First-principles data

Tersoff (force field) gives zinc-blende BeO a cell volume per atom of 7.4 Å3/atom. Experimentally, BeO (P63mc) has a volume of 6.90 Å³/atom (diffraction). HSE06 gives hexagonal LiO (lithium oxide) [P-6m2] a cell volume per atom of 8.2 Å3/atom. In the lab, LiO (P63/mmc) shows a volume of 8.37 Å³/atom (diffraction).